First-principles data

- ordered Si0.5Ge0.5 (P6_3/mmc): PBE (remark: doubtful) density of states within about 0.2 eV of the Fermi level 0.348 states/eV per atom
- ZnO (F-43m), +1.8% shear strain between [001] and [110]: r2SCAN hole mass (harmonic mean over directions) 0.501 m_e, energy relative to the unstrained cell 0.854 meV/atom, shear stress 1.243 GPa [measured: unstrained ZnO (P63mc): hole mass = 0.59 m_e (overall value)]
- PbCdS2 (P3m1): rSCAN mean electron effective mass 0.42 electron masses
- pilsenite (Bi4Te3): LDA volume 33 Å³ per atom [measured: volume = 34.22 Å³/atom (diffraction)]